1. Ga2Ca3Si2 (Immm, no. 71): r2SCAN meta-GGA absorption cross section per unit volume of a small sphere in water from 400 to 700 nm 11 μm²/μm³, absorption cross section per unit volume of a small sphere in water from 700 to 1350 nm 6.0 μm²/μm³
2. Fe2BaSe4 (I4/m, no. 87): r2SCAN meta-GGA average Bader volume of Ba 29.4 Å3, average Bader volume of Fe 12.4 Å3, average Bader volume of Se 32.1 Å3
3. CdSrRb2F6 (Fm-3m, no. 225): r2SCAN meta-GGA V/N 19 Å³ per atom
4. Ag2Pd3Se2 (C2/m, no. 12): r2SCAN meta-GGA Bader partial charge averaged over Pd sites 0.04 e, Bader partial charge averaged over Ag sites 0.24 e, Bader partial charge averaged over Se sites -0.30 e
5. Rh4Mg3Sc (R-3m, no. 166): r2SCAN meta-GGA Mg–Rh nearest-neighbor distance 2.66 Å, Sc–Rh nearest-neighbor distance 2.69 Å
6. Ca4Te2SeS (P2/m, no. 10): r2SCAN+rVV10 number of 5s electrons per tellurium atom in filled states 1.8, barycentre of the filled part of the Te 5s band referenced to the valence band edge Ev -10.12 eV, number of 5p electrons per tellurium atom in filled states 5.4, barycentre of the filled part of the Te 5p band referenced to the valence band edge Ev -1.65 eV, number of 4p electrons per selenium atom in filled states 5.4, barycentre of the filled part of the Se 4p band referenced to the valence band edge Ev -2.35 eV
7. RuO2 (P42/mnm): r2SCAN meta-GGA (remark: With all its spins parallel, the crystal lies 31 meV per spin above this order in r2SCAN, which is far less than in the model. So its spins don't follow the model, and none of these values can be relied on) avg. spin mag. moment per Ru (own + induced) 1.19 μB
8. Pd6AuSn2 (C2/m): r2SCAN meta-GGA ε2 at 3 eV excluding the intraband (Drude) term 8.1, ε2 at 5 eV excluding the intraband (Drude) term 6.3
9. C3H5ClCu2N4S (C2/c, no. 15): r2SCAN+rVV10 average Bader volume of Cu 13.7 Å3, average Bader volume of C 8.8 Å3, average Bader volume of N 11.5 Å3, average Bader volume of H 6.4 Å3, average Bader volume of S 22.0 Å3, average Bader volume of Cl 28.4 Å3
10. Cu3Ag (C2/m): r2SCAN meta-GGA orbital-resolved DOS at EF for Cu 3d (eV⁻¹ per Cu atom) 0.099, orbital-resolved DOS at EF for Ag 4d (eV⁻¹ per Ag atom) 0.050
11. C40 titanium disilicide (P6222, no. 180): r2SCAN meta-GGA unscreened Drude plasma energy 5.02 eV, lowest bare plasma energy over all polarisations 4.39 eV, lowest plasmon frequency 19.49 eV, solar absorptance αs (opaque) 46 %, T_lum (film thickness 10 nm) 29 %, width of the hyperbolic region 0.00 eV [experiment: TiSi2 (Fddd): plasma energy 4.2 eV (Drude fit to optical constants)]
12. AgLiCs2Cl4 (P4mm, no. 99): r2SCAN+rVV10 electron effective mass in the ab plane 0.41 m_e, me* along c 0.47 m_e